compound & symmetry & system & method & result & experimental value \\
\hline
GeSi3 & P3m1 & As substituting for Si (site 5 of 9), 1 in 27 & r²SCAN & lattice constant a 3.886 Å; lattice constant c 19.02 Å; mean distance from the doped site to its 4 nearest neighbours 2.457 Å; change in volume per atom 0.223 % & - \\
ordered W₀.₅Mo₀.₅N & P6₃/mmc & oxygen substitutional on nitrogen, doped with 6.25% oxygen & GGA-PBEsol & lattice constant a 2.842 Å; lattice constant c 11.42 Å; mean distance from the doped site to its 6 nearest neighbours 2.231 Å; change in volume per atom 0.433 % & - \\
Si4C2SnGe & Pm & Bi substituting for Ge, 1 in 4 & GGA-PBE & lattice constant a 5.169 Å; lattice constant b 3.711 Å; lattice constant c 7.306 Å; mean distance from the doped site to its 3 nearest neighbours 2.444 Å; change in volume per atom 2.946 % & - \\
Ta₂NbN₃ & P-6 & carbon substitutional on nitrogen, 1 in every 18 substituted & GGA-PBE & lattice constant a 5.237 Å; lattice constant c 2.923 Å; mean distance from the doped site to its 5 nearest neighbours 2.151 Å; change in volume per atom 0.256 % & - \\
SiC & P3m1 & - & GGA-PBE & lattice constant a 3.100 Å; lattice constant c 12.68 Å & - \\
In3NAsSb & P1 & - & GGA-PBE & lattice constant a 4.156 Å; lattice constant b 5.936 Å; lattice constant c 7.307 Å; density 5.879 g/cm³; mean distance to the nearest neighbour 2.398 Å; mean distance from N to its 4 nearest neighbours 2.267 Å & - \\
triclinic RuP₄ & - & - & GGA-PBEsol & lattice constant a 4.696 Å; lattice constant b 7.130 Å; lattice constant c 7.507 Å; density 4.878 g/cm³; mean distance to the nearest neighbour 2.210 Å; shortest distance between two atoms 2.162 Å & a = 4.713 Å (diffraction, on the paper's own axes), density 4.84 g/cm³ (h (triclinic), 298 K, X-ray density) \\
WMo₃S₆Se₂ & Cm & - & r2SCAN+D3(BJ) & lattice constant a 25.65 Å; lattice constant b 3.201 Å; lattice constant c 5.541 Å & - \\